formula  space group  system  functional  volume [Å3/atom]  experiment
GaNi5Sb3  #187  -  r²SCAN  15  -
HfIrSn  P-62m  -  r²SCAN  19  -
TaTlF6  #148  -  r²SCAN  16  -
La3Th2C3  R-3m  -  r2SCAN+rVV10  25  -
CeB2  #191  -  GGA-PBE  12  -
Al4ThYPr  #44  -  r²SCAN  26  -
Sc2Ni2O7  #227  -  r²SCAN  10  -
Ir3CaB2  #191  -  r²SCAN  13  -
Cu7Cs2Te2Se4  #99  -  r²SCAN  22  -
BePb6I14  #146  no spin  rev-vdW-DF2  42  -
MnP-type CoP  -  -  r²SCAN  11  volume = 11.66 Å³/atom (diffraction)
Th2COF2  #115  -  r2SCAN+rVV10  16  -
SmCo2Ni2Sb  Cmmm  -  r²SCAN  16  -
Mg2TlRbF6  #225  -  r²SCAN  13  -
Ca2Sb  I4/mmm  -  r2SCAN+rVV10  31  Ca2Sb (I4mm): volume = 30.04 Å³/atom (diffraction)
HfNa2O3  #12  -  HSE  12  -